First-principles data

## orthorhombic Ti2CuAl [#47]
PET-MAD-S 1.6 (machine-learned potential) results
bulk modulus: 116 GPa

## trigonal ordered Sc0.5Ga0.5N [#164]
DFT-PBE results
volume: 10.7 Å³/atom

## hexagonal Hf3Co3Ge2Si [#189]
PET-OMat-S (machine-learned potential) results
lowest optical phonon at the zone centre (negative if imaginary): 53.06 cm⁻¹

## tetragonal AuCu2 [#139], +0.5% uniaxial strain along [110]
DFT-PBE results
density of states within about 0.2 eV of the Fermi level: 0.303 states/eV per atom
mean Fermi velocity: 10.42 10⁵ m/s
energy relative to the unstrained cell: 0.124 meV/atom
uniaxial stress, positive in tension: 0.469 GPa

## NiZrF6 [Fm-3m]
MS2 results
largest spin moment on one atom: 1.788 μB

## monoclinic ordered Hf0.5Zr0.5O2 [#7], -2% biaxial strain in the (100) plane
DFT (LDA) results
energy relative to the unstrained cell: 11.64 meV/atom
mean in-plane stress, positive in tension: -7.893 GPa

## InGaSb2 [P3m1]
r²SCAN+rVV10 results
remark: doubtful
shear modulus (Hill average): 24.56 GPa
Young's modulus (Hill average): 63.19 GPa
elastic constant C11: 82.14 GPa
elastic constant C12: 38.20 GPa
elastic constant C13: 24.03 GPa
elastic constant C33: 107.4 GPa

## defect chalcopyrite CdAl2Te4, -1.5% biaxial strain in the (001) plane
DFT (LDA) results
mean electron effective mass: 0.29 m_e

## rhombohedral Zr2TaNb2N5 [#160]
WC results
volume: 11.1 Å³/atom

## orthorhombic AgBiF4 [#65]
DFT-PBEsol results
remark: doubtful
hole mass (harmonic mean over directions): 3.567 m_e

## rhombohedral ScBiAl2O6 [#146]
GW (G0W0@PBE) results
calculated band gap: 4.33 eV

## hcp Al [P63/mmc]
DFT-PBEsol results
volume: 16.3 Å³/atom
lab value: Al (Fm-3m): volume = 16.41 Å³/atom (diffraction)

## rhombohedral Cs2ZrBr3I3 [#160], +1% biaxial strain in the (0001) plane
DFT-PBEsol results
volume: 39.9 Å³/atom

## tetragonal Sr2TiSnO6 [#87], on the lattice of Sr2ZrSnO6
PBEsol0 results
calculated smallest direct gap: 4.541 eV

## rhombohedral ordered Hg0.5Zn0.5Te [#160], -1.2% biaxial strain in the (0001) plane
Stillinger-Weber (force field) results
energy relative to the unstrained cell: 2.334 meV/atom
mean in-plane stress, positive in tension: -1.004 GPa

## rock-salt VH [Fm-3m]
LAK results
density of states within about 0.2 eV of the Fermi level: 0.761 states/eV per atom
mean Fermi velocity: 2.663 10⁵ m/s

## Ti2Ag [I4/mmm], +3% uniaxial strain along [110], other dimensions held
EAM (force field) results
lowest optical phonon at the zone centre (negative if imaginary): 100.2 cm⁻¹

## orthorhombic Fe14CoNi [#65], -1% biaxial strain in the (001) plane
EAM (force field) results
volume: 11.5 Å³/atom

## rhombohedral NiCO3 [#167], +2% uniaxial strain along [11-20], other dimensions held
DFT-PBEsol results
net magnetic moment: 0.00 μB/atom

## tetragonal HfNbO4 [#115]
DFT (LDA) results
density of states within about 0.2 eV of the Fermi level: 0.651 states/eV per atom

## ZrMoN2 [P3m1]
DFT (LDA) results
density of states within about 0.4 eV of the Fermi level: 0.425 states/eV per atom

## trigonal ordered Ge0.75Sn0.25 [#164], -1.6% biaxial strain in the (0001) plane
DFT-PBEsol results
lowest optical phonon at the zone centre (negative if imaginary): 33.62 cm⁻¹

## Heusler TiCo2Sn [#225]
DFT-PBE results
lowest optical phonon at the zone centre (negative if imaginary): 194.4 cm⁻¹

## rhombohedral ordered Ga0.5Al0.5P0.5Sb0.5 [#160]
DFT-PBEsol results
bulk modulus: 66 GPa